Simulation summary

SrZrC2I2 (Cm), +0.8% biaxial strain in the (001) plane; PBE+D3(BJ); longest distance from Zr to its first shell of neighbours 2.648 Å; strain normal to the (001) plane -0.446 %
ordered NbAs0.5P0.5 (Imm2), +2% biaxial strain in the (001) plane, other dimensions held; AM05; calculated band gap 0.00 eV
GaBAsSb (Pmm2), +3% uniaxial strain along [100]; AM05 (remark: doubtful); density of states within about 0.2 eV of the Fermi level 0.040 states/eV per atom
24R-silicon carbide, +2% biaxial strain in the (0001) plane; mBJ; mean electron effective mass 0.47 m_e; vs expt.: unstrained SiC (α, wurtzite, P63mc): electron mass = 0.6 m_e
TiBrCl (Imma); PET-OMat-S (machine-learned potential); formation energy -1.10 eV/atom
GeSiCSn (Pmm2); PBE; density of states within about 0.2 eV of the Fermi level 0.354 states/eV per atom; mean Fermi velocity 7.323 10⁵ m/s
BaMgHfTiO6 (Pmmm); SevenNet-l3i5 (machine-learned potential); formation energy -2.87 eV/atom
TiTa (Cmmm), -1.6% uniaxial strain along [100]; EAM (force field); lowest optical phonon at the zone centre (negative if imaginary) 72.25 cm⁻¹
ordered Sn0.2Si0.8C (P3m1); PBE+D3(BJ); calculated smallest direct gap 2.658 eV
ordered SnS1.6Se0.4 (P-3m1), P-3m1 order with 20% unlike pairs; MACE-MPA-0+D3(BJ) (machine-learned potential); volume 23.0 Å³/atom
TaW2N3 (P-6m2), -1% biaxial strain in the (0001) plane; PBE; density of states within about 0.2 eV of the Fermi level 0.420 states/eV per atom; energy relative to the unstrained cell 4.740 meV/atom; mean in-plane stress, positive in tension -6.978 GPa
antiperovskite Fe3RhN, +1% biaxial strain in the (001) plane, other dimensions held; PBEsol; net magnetic moment 1.65 μB/atom; vs expt.: unstrained Fe3RhN (Pm-3m): net moment = 1.66 μB/atom (from the saturation magnetisation)